First-principles data

r2SCAN gives Mg6MnCoO8 (P4/mmm, tetragonal) a highest spin moment of any atom of 4.400 Bohr magnetons.
LDA predicts that rhombohedral Sb (R-3m) (+2.25% shear strain between [0001] and [1-100]) has a lowest zone-centre optic mode frequency (negative when imaginary) of 85.06 cm^-1.
PW91 gives kagome FeSn (P6/mmm) (remark: not the ground state) a net spin moment of 0.93 μB per atom.
LDA predicts that SnCd3Se3Te (Pmmm, orthorhombic) (remark: doubtful: it includes the strain energy of another functional's geometry) has a ΔEf of -0.34 eV/atom.
PET-OMat-S (machine-learned potential) predicts that Ru3Ni (P-6m2, hexagonal) (+2% biaxial strain in the (0001) plane) has a cell volume per atom of 13.5 Å³/atom.
In experiments on InGaO3 (β-Ga2O3 type, C2/m), the band gap is 3.3 eV (approximate). r2SCAN gives InGaO3 (Cm, monoclinic) a calculated Eg (direct) of 2.063 eV.
PBE gives Ga2Al2P3As (Cm) (+0.5% uniaxial strain along [001]) a longest center-to-vertex distance in the Ga coordination polyhedron of 2.468 Å and a mean strain normal to the load axis of -0.111 %.
When unstrained CuAlCr4S8 (F-43m) is measured, the ordered moment is 2.2 μB (for Cr, 2 K, powder neutron diffraction). PBE predicts that CuAlCr4S8 (F-43m, cubic) (+1.5% biaxial strain in the (001) plane, other dimensions held) has a highest spin moment of any atom of 2.698 Bohr magnetons, a strain energy Es of 4.976 meV atom⁻¹ and a half-trace of the in-plane stress tensor (compression negative) of 2.912 GPa.
optB86b-vdW predicts that Ge3Si7 (Cm) (+1.5% shear strain between [001] and [010]) has a calculated Eg (direct) of 0.894 eV.
In experiments on unstrained SrZrO3 (Pnma), the volume is 13.79 Å³/atom (diffraction). PET-OMat-S+D3(BJ) (machine-learned potential) gives SZO (SrZrO3) (Imma, orthorhombic) (-1.6% biaxial strain in the (001) plane) a cell volume per atom of 13.6 Å³/atom.
When CaZrO3 (GdFeO3-type perovskite, Pnma) is measured, the bulk modulus is 154 GPa (isothermal, from high-pressure compression). PET-OMat-S (machine-learned potential) gives cubic perovskite calcium zirconium oxide (at 2.5 GPa) a bulk modulus B of 167 GPa.
PBEsol predicts that CrCoBr4 (Cmmm, orthorhombic) (at 4 GPa) has a cell volume per atom of 21.0 Å³/atom.
When unstrained LiTaO3 (R3c) is measured, the volume is 10.57 Å³/atom (293 K, diffraction). PBEsol gives ferroelectric LiTaO3 (R3c) (+2.25% biaxial strain in the (0001) plane) a cell volume per atom of 10.9 Å³/atom.
BLYP gives Ta4MoC5 (R-3m) a calculated energy band gap of 0.00 eV.
r2SCAN predicts that ordered Ta0.25Nb1.75CN (C2, monoclinic) has a density of states N(E) averaged over approximately EF ± 0.4 eV of 0.513 states/eV per atom.
rev-vdW-DF2 gives ordered NbSe0.5Te1.5 (P3m1, trigonal) a cell volume per atom of 26.7 Å³/atom.